Simulation summary

## rock-salt lanthanum arsenide [Fm-3m, cubic]
GGA-PBEsol results
cell volume per atom: 29 A^3/atom
measured: volume 29.09 Å³/atom (diffraction)